r²SCAN+rVV10 run on Ce3Au3Bi4 (space group I-43d) (remark: the magnetic order is undecided) finished: largest atomic moment = 1.01 μB, magnetisation = 0.13 T
DFT (r2SCAN) run on rhombohedral BiFeO3 (space group R3c) finished: largest atomic moment = 3.75 μB, magnetisation = 0.00 T, lead of parallel spins over the best other order = -280.2 meV per magnetic atom; vs experiment: ordered moment = 3.8 μB (for Fe, approximate); BiFeO3 (rhombohedral, R3c): saturation magnetisation = 0.00616 T (film, weak ferromagnetism, from M-H loop)
r²SCAN+U run on Fe3V3Mo2O18 (space group P2_1/m) finished: volume = 19 Å³/atom
DFT (PBE) run on CaO·H2O (space group Pmmn) finished: net magnetic moment = 0.0 μB/atom
DFT (r2SCAN) run on Na2BeO2 (space group Ibam) finished: net magnetic moment = 0.0 μB/atom
DFT (r2SCAN) run on Ca2Ni5Zn5 (space group Cmmm) finished: formation energy = -0.3 eV/atom
DFT (r2SCAN) run on LiMnH2 (space group R-3m) finished: net magnetic moment = 0.0 μB/atom
DFT (r2SCAN) run on Cs9Ni8O17 (space group P-1) finished: formation energy = -1.3 eV/atom
r²SCAN+rVV10 run on CsRbPt (space group F-43m) finished: formation energy = 0.0 eV/atom
r²SCAN+U run on HgMn3O6 (space group P2/m) finished: volume = 13 Å³/atom
r²SCAN+rVV10 run on CsHgCl3 (space group P3_121) finished: density = 4.74 g/cm³, energy above competing phases = -9 meV/atom, cohesive energy = 2.59 eV/atom
DFT (r2SCAN) run on GdCoSi3 (space group Pm-3m) finished: calculated band gap = 0.0 eV
DFT (r2SCAN) run on SrMnO3 (space group C2/m) finished: net magnetic moment = 0.0 μB/atom
DFT (r2SCAN) run on LaCuNb2O7 (space group P4/mmm) finished: density = 4.72 g/cm³, energy above competing phases = 59 meV/atom, cohesive energy = 6.47 eV/atom
DFT (r2SCAN) run on Ti2VC2 (space group C2/m) finished: volume = 12 Å³/atom
DFT (r2SCAN) run on LuAu3Cl6 (space group R-3) finished: formation energy = -1.2 eV/atom
DFT (PBE) run on K3BP2 (space group Immm) finished: volume = 30 Å³/atom; vs experiment: K3BP2 (C2/c): volume = 29.20 Å³/atom (diffraction)
DFT (r2SCAN) run on IrSi3As3 (space group Cm) finished: formation energy = -0.4 eV/atom
DFT (r2SCAN) run on MgTiSn (space group P4/nmm) finished: largest atomic moment = 0.99 μB, magnetisation = 0.00 T, size of the spin polarisation at Fermi level = 0.0 %, lead of parallel spins over the best other order = -4 meV per magnetic atom
DFT (PBE) run on Tm4Pt7Al6 (space group Im-3m) (remark: 4f moments left out) finished: net magnetic moment = 0.0 μB/atom
DFT (r2SCAN) run on CaCoSi3 (space group I4mm) finished: formation energy = -0.4 eV/atom
DFT (r2SCAN) run on CaAlF5 (space group C2/c) finished: formation energy = -4.0 eV/atom
DFT (r2SCAN) run on Fe5CoP2 (space group C2) finished: calculated band gap = 0.0 eV
r²SCAN+rVV10 run on TaSeS (space group P63mc) finished: formation energy = -1.1 eV/atom
DFT (r2SCAN) run on BaMg2Si2 (space group I4/mmm) finished: volume = 24 Å³/atom; vs experiment: volume = 23.98 Å³/atom (diffraction)
r²SCAN+rVV10 run on KMn4Sb3 (space group P4/mmm) finished: volume = 26 Å³/atom
r²SCAN+U run on Li3Mn2In3O8 (space group P-4m2) finished: volume = 11 Å³/atom
DFT (r2SCAN) run on K2FeN2 (space group I4/mmm) finished: calculated least direct gap = 1.26 eV
hybrid DFT (HSE06) run on B2As4O9 (space group R3) finished: calculated band gap = 4.9 eV
r²SCAN+rVV10 run on ZnCN2 (space group R-3m) finished: net magnetic moment = 0.0 μB/atom
r²SCAN+U run on KCuO2 (space group Cmcm) finished: volume = 17 Å³/atom; vs experiment: volume = 17.33 Å³/atom (diffraction)
hybrid DFT (HSE06) run on TlBiOF2 (space group P21/m) finished: calculated band gap = 4.2 eV